Calculated properties

Formula; Space group; Case; Method; Remark; Result; lab value
CsRbK2Nb4O12; I4/mmm; -; MACE-MPA-0 (machine-learned potential); -; average volume per atom 14 Å^3/atom; -
Nb2CN; P3m1; -; PW91; doubtful: it includes the strain energy of another functional's geometry; ΔHf -0.4 eV atom⁻¹; -
tetragonal lanthanum orthovanadate; -; -; r2SCAN+rVV10; -; average volume per atom 15 Å^3/atom; LaVO4 (P21/c): volume = 13.90 Å³/atom (293 K, diffraction)
Zn3GaAlO6; R3m; Mg substituting for Ga, 1 in 4; PBEsol+D3(BJ); -; "theoretical largest energy gap near the Fermi level 1.678 eV; theoretical HOMO-LUMO gap 0.000 eV"; -
orthorhombic Ag2CuSn; #31; (100)-oriented surface, 9.2 Å film; DFT-PBEsol; -; DOS within ~0.2 eV of EF 0.268 states/eV per atom; -
monoclinic In3Ga3Sb2As4; #8; (010)-oriented surface, 6.4 Å film; DFT (r2SCAN); -; VBM depth below vacuum 4.8 eV; -
Sc3Ga2AlN6; Cm; -; DFT-PBEsol; -; hole effective mass mh* harmonically averaged over directions 0.770 m_e; -
TaC (tantalum(IV) carbide); -; thin (110)-oriented layer, about 10 Å thick, with Nb for the outermost Ta; DFT-PBE; -; "avg. NN distance rNN 2.168 Å; out-of-plane distance between the outermost atoms 7.928 Å; nearest-neighbour separation between a substitutional atom and the host film 2.105 Å"; -
A-type yttrium(III) oxide; #164; (11-20)-oriented surface, 7.3 Å film; DFT-PBEsol; -; "avg. NN distance rNN 2.157 Å; film thickness (nucleus to nucleus) 5.696 Å; closest atom–atom distance 2.084 Å"; -
tetragonal CoNiSi4; #123; neutral Co vacancy, under -1% of biaxial strain in the (001) plane, 24-atom cell, from the pure elements; DFT (LDA); doubtful: it includes the strain energy of another functional's geometry; ΔEf 3.2 eV; -
tetragonal Sr2NbTiO6; #123; -; DFT-PBEsol; -; "unit-cell edge length a 5.593 Å; lattice parameter c 3.971 Å; D_calc 5.508 g cm⁻³; avg. NN distance rNN 2.139 Å; mean separation ⟨d⟩ between strontium and its 12 closest neighbors 2.800 Å"; -
tetragonal Al3In2Ga3N8; #81; -; PBE+D3(BJ); doubtful: it includes the strain energy of another functional's geometry; ΔHf -0.7 eV atom⁻¹; -
CuSnO2; P4mm; Li substituting for Cu, 1 in 8; PBE+D3(BJ); doubtful; DOS within ~0.4 eV of EF 0.453 states/eV per atom; -
rhombohedral Al2AsSb; #160; P replacing Sb, 1 in 7; HSE06@PBE; -; "theoretical largest energy gap near the Fermi level 1.413 eV; theoretical HOMO-LUMO gap 1.413 eV"; -
cubic Nb6BiSb; #200; -; DFT (r2SCAN); -; "D_calc 9.807 g cm⁻³; avg. NN distance rNN 2.709 Å; unit-cell edge length a 5.318 Å; mean separation ⟨d⟩ between antimony and its 12 closest neighbors 2.964 Å; mean separation ⟨d⟩ between bismuth and its 12 closest neighbors 2.981 Å"; -
tetragonal BeZn4Se5; #119; -; PET-OMat-S (machine-learned potential); -; average volume per atom 22 Å^3/atom; -